Calculated properties

InS (R3m) by BEEF-vdW → theoretical smallest direct gap 0.902 eV [measured: InS (orthorhombic, Pnnm): smallest direct gap 2.58 eV (single crystal, 10 K, optical absorption)]
SnRu2Ti (Fm-3m, no. 225), in the ZrRu2Sn lattice by DFT-r2SCAN (remark: without LO-TO splitting) → ω_max(Γ) 195 cm-1
Sn2AuCo (P-3m1, no. 164) by DFT-PBEsol → ρ × λ (directional average) 10.15 10⁻¹⁶ Ω m², (ρλ)_ab 7.908 10⁻¹⁶ Ω m², ρ0 × λ (∥ c) 23.51 10⁻¹⁶ Ω m², Poisson's ratio νH in the Hill approximation 0.324, longitudinal wave speed cL in a polycrystal 4.129 km/s, aggregate shear-wave velocity VS 2.109 km/s
CdCaSe2 (R-3m, no. 166), in the CaMgSe2 lattice by EV93 → theoretical smallest direct gap 2.701 eV
cubic Ca2Si by DFT-r2SCAN → crystal density 1.959 g cm⁻³, avg. NN distance rNN 3.100 angstrom, a 7.160 angstrom, average of the 4 shortest interatomic distances from the Ca site 3.100 angstrom [measured: Ca2Si (PbCl2 type, Pnma): density 2.17 g/cm³]
Hg3STe2 (Cmc21, no. 36) by DFT-PBEsol (remark: without LO-TO splitting) → ω_max(Γ) 254 cm-1
Nb2CaO6 (C2/m, no. 12) by DFT (LDA) → V/N 13.4 Å³ per atom [measured: Nb2CaO6 (Pbcn): volume 12.41 Å³/atom (diffraction)]
Zr2Hf4Mg3 (P-1, no. 2) by DFT-HSE06 → density of states within about 0.4 eV of the Fermi energy 0.456 states/eV per atom, maximum phonon frequency at Γ (simulation cell) 245.9 cm-1, excess enthalpy over a mechanical mixture of R-3m MgZr2 and R-3m MgHf2 0.334 meV per atom
AgBa2P (R3m, no. 160) by DFT-PBEsol → ΔEf -0.60 eV atom⁻¹
NbHf3C2N2 (Cmmm, no. 65) by DFT-PBEsol → ΔEf -1.34 eV atom⁻¹
ZnAuCe2Si2 (P-6m2, no. 187) by HSEsol → net magnetic moment μ 0.48 μB per atom
Al3IrNiPt (P4mm, no. 99) by PET-OMat-S (machine-learned potential) → maximum phonon frequency at Γ (simulation cell) 378.5 cm-1
Ga2Pd2SrBa (P-3m1, no. 164) by DFT-PBEsol → wavenumber of the lowest-lying optical phonon at the Brillouin zone centre (negative if imaginary) 59.10 cm-1, ab-plane electron-phonon resistivity at room temperature 21.74 micro-ohm cm, c-axis electron-phonon resistivity at room temperature 60.64 micro-ohm cm, λep 0.464, average distance an electron travels between collisions at room temperature 6.310 nm
scheelite VScO4, +1.5% biaxial strain parallel to (001) by WC → strain energy Es 4.728 meV per atom, average in-plane normal stress (+ tensile, − compressive) 4.778 GPa
NdHI2 (P63/mmc) by HSE06+D3(BJ) → directionally averaged hole effective mass (harmonic mean) 3.480 m0, largest on-site spin moment 2.922 μ_B
AlB2-type ZrB2 by DFT-HSE06 → density of states within about 0.4 eV of the Fermi energy 0.094 states/eV per atom